{"compound": "RbHS (rubidium bisulfide)", "space_group": "No. 36", "system": "at p = 3 GPa", "method": "HSE06", "computed lowest direct bandgap [eV]": 5.018}
{"compound": "In4Al2PN5", "space_group": "P3m1", "method": "PET-MAD-S 1.6 (machine-learned potential)", "formation energy [eV atom⁻¹]": -0.38}
{"compound": "GaCdMg2Ba", "space_group": "No. 107", "method": "HSE06", "formation energy [eV atom⁻¹]": -0.28}
{"compound": "NaKSe6At2", "space_group": "No. 146", "method": "HSE06", "lowest zone-center optical phonon frequency (negative if imaginary) [1/cm]": -29.39}
{"compound": "Ga2RhMg3", "space_group": "No. 71", "system": "uniaxial [100] strain of +2%, laterally clamped", "method": "mTASK", "DOS near E_F (about ±0.2 eV) [states/eV per atom]": 0.401}
{"compound": "SnAlCuSe4", "space_group": "No. 82", "method": "PBEsol", "mean atomic volume [Å3/atom]": 24.3}
{"compound": "Ti2LaKO6", "space_group": "No. 12", "system": "+1% strain applied along the [010] axis", "method": "LDA", "computed electronic band gap [eV]": 3.39}
{"compound": "CdHg3SeS2Te", "space_group": "Cm", "method": "Stillinger-Weber (force field)", "K_0 [GPa]": 56}
{"compound": "ordered SrBr0.75Cl1.25", "space_group": "No. 6", "system": "+5.4% [100]/[010] shear strain", "method": "r2SCAN+D3(BJ)", "average high-frequency dielectric constant": 2.761, "static refractive index n(0) averaged over directions": 1.662}
{"compound": "MgGeN2 (magnesium germanium nitride)", "space_group": "No. 160", "method": "PBEsol", "mean atomic volume [Å3/atom]": 12.0}
{"compound": "cubic double perovskite strontium aluminum niobate", "method": "PBEsol", "formation energy [eV atom⁻¹]": -3.12}
{"compound": "Ga2AlInAs4", "space_group": "No. 82", "method": "PBE0", "mean atomic volume [Å3/atom]": 24.1}
{"compound": "Al2SrTe4", "space_group": "No. 97", "system": "under biaxial strain of -0.75% in the (001) plane", "method": "HSE06", "computed lowest direct bandgap [eV]": 2.314}
{"compound": "CdK2Rb2Sb2", "space_group": "No. 166", "method": "PET-OMat-S (machine-learned potential)", "single-crystal elastic constant C44 [GPa]": 4.36, "VRH Poisson's ratio": 0.255, "polycrystalline longitudinal elastic wave velocity v_l [km s⁻¹]": 2.545, "polycrystalline shear wave velocity [km s⁻¹]": 1.460, "elastic Debye temperature θ_D [K]": 132.4}
{"compound": "ordered SrBr0.25Cl1.75", "space_group": "No. 6", "method": "PET-OMAD-S+D3(BJ) (machine-learned potential)", "G_Hill [GPa]": 10.86, "VRH Young's modulus [GPa]": 28.65, "highest Γ-point phonon frequency of the simulation cell [1/cm]": 219.4, "ΔH_mix relative to SrBr2 (Pnma) and SrCl2 (Pnma) [meV atom⁻¹]": 6.217, "VRH Poisson's ratio": 0.319, "polycrystalline longitudinal elastic wave velocity v_l [km s⁻¹]": 3.517}
{"compound": "HgCdSe2", "space_group": "R3m", "method": "PET-OMat-S (machine-learned potential)", "mean atomic volume [Å3/atom]": 30.4}
{"compound": "anticotunnite dilithium oxide", "system": "+1% strain applied along the [010] axis", "method": "AM05", "computed lowest direct bandgap [eV]": 5.644}
{"compound": "AuLi4I2Cl", "space_group": "No. 10", "method": "MACE-MPA-0+D3(BJ) (machine-learned potential)", "formation energy [eV atom⁻¹]": -1.23}
{"compound": "AuKSe", "space_group": "No. 62", "method": "PBEsol", "formation energy [eV atom⁻¹]": -0.67}
{"compound": "MnNb5", "space_group": "No. 65", "method": "MACE-MPA-0 (machine-learned potential)", "lowest zone-center optical phonon frequency (negative if imaginary) [1/cm]": 131.4}
{"compound": "WAs2", "space_group": "C2/m", "system": "+3% uniaxial strain along [010], other dimensions held", "method": "OFR2", "DOS near E_F (about ±0.2 eV) [states/eV per atom]": 0.429, "total energy per atom referenced to zero strain [meV atom⁻¹]": 10.21, "uniaxial normal stress (compression negative) [GPa]": 6.283}
{"compound": "CsRb2AgF4", "space_group": "Imm2", "method": "r2SCAN", "mean atomic volume [Å3/atom]": 21.9}
{"compound": "anti-K2NiF4-type Ca4Sb2O", "method": "r2SCAN", "mean atomic volume [Å3/atom]": 25.5, "experiment": "volume 25.53 Å³/atom (diffraction)"}
{"compound": "Cd4Hg2S4TeSe", "space_group": "P1", "method": "MACE-MPA-0 (machine-learned potential)", "lowest zone-center optical phonon frequency (negative if imaginary) [1/cm]": 26.80}